Computed values

tetragonal ThCu₂Ge₂ (I4/mmm, no. 139) was studied in r2SCAN+SOC (remark: doubtful: it includes the strain energy of another functional's geometry), where its formation enthalpy equals -0.52 eV per atom.
Within DFT-LDA, HfZrC2 (P4/mmm) (-4.5% uniaxial strain along [100], other dimensions held) is found to have an avg. NN distance r_NN of 2.255 angstrom, a shortest bond length from Hf to its first coordination sphere of 2.255 angstrom and a largest Hf–ligand distance in the first coordination shell of 2.306 angstrom.
Within DFT (PBE), orthorhombic Pb₂TiSnO₆ (Pmm2, no. 25) (-0.5% uniaxial strain along [100]) is found to have an atomic volume of 13.9 Å³ per atom.
rhombohedral K₄ZnP₂ (R3̄m, no. 166) (+1% biaxial strain in the (0001) plane) was studied in DFT (PBEsol), where its strain-induced change in total energy equals 0.835 meV/atom and its half-trace of the in-plane stress tensor (compression negative) equals 0.395 GPa.
InGaSb2 (P3m1) was studied in DFT (PBEsol), where its atomic volume equals 31.6 Å³ per atom.
rock-salt YN (Fm3̄m, no. 225) was studied in MACE-MPA-0 (machine-learned potential), where its atomic volume equals 14.8 Å³ per atom. Measurements on YN (Fm-3m) find a volume of 14.65 Å³/atom (diffraction).
Within DFT (PBEsol), orthorhombic Zr₃GeO₈ (Pmmm, no. 47) is found to have an atomic volume of 10.5 Å³ per atom. Experiment gives Zr3GeO8 (I-42m) a volume of 10.91 Å³/atom (diffraction).
Within DFT (PBEsol), trigonal Mg₂CdZn₃O₆ (P3m1, no. 156) is found to have a lattice constant a of 3.051 angstrom, a c lattice constant of 15.03 angstrom, a density of 6.211 g/cc, an avg. NN distance r_NN of 2.140 angstrom, a shortest bond length from Mg to its first coordination sphere of 2.106 angstrom and a largest Mg–ligand distance in the first coordination shell of 2.121 angstrom.
Within PET-MAD-S 1.6 (machine-learned potential), rhombohedral Ti₆NbN₇ (R3̄m, no. 166) is found to have a lowest optical phonon frequency at Γ (imaginary shown as negative) of 95.97 cm-1.
CaCl2-type VO₂ was studied in DFT (PBE), where its magnetic moment per atom equals 0.33 μB/atom.
Within DFT (PBEsol), Ti2Au3In3 (Amm2) (at 1.5 GPa) is found to have a lattice constant a of 4.708 angstrom, a unit-cell parameter b of 6.079 angstrom, a c lattice constant of 10.10 angstrom, a density of 11.85 g/cc, an avg. NN distance r_NN of 2.836 angstrom and a shortest bond length from In to its first coordination sphere of 2.863 angstrom.
tetragonal CuSnO₂ (P4mm, no. 99) was studied in DFT-LDA (remark: doubtful: it relaxed to a cell whose proportions differ from the given one's by over 8%), where its bulk elastic modulus equals 60 GPa.
Within DFT (PBE), pyrochlore Lu₂Zr₂O₇ is found to have an atomic volume of 12.9 Å³ per atom.
Within r2SCAN meta-GGA, Ti5SiN8 (F-43m) (+2% biaxial strain in the (001) plane) is found to have a calculated minimum direct energy gap of 0.611 eV.
rhombohedral Na₂TaNbO₆ (R3, no. 146) was studied in MACE-MPA-0 (machine-learned potential), where its Voigt–Reuss–Hill shear modulus equals 57.64 GPa, its E_Hill equals 147.3 GPa, its c11 equals 208.4 GPa, its c12 equals 68.79 GPa, its c13 equals 64.15 GPa and its c33 equals 186.7 GPa.
Within PBE+U, RbGeVO4 (Pna21) is found to have a magnetic moment per atom of 0.29 μB/atom.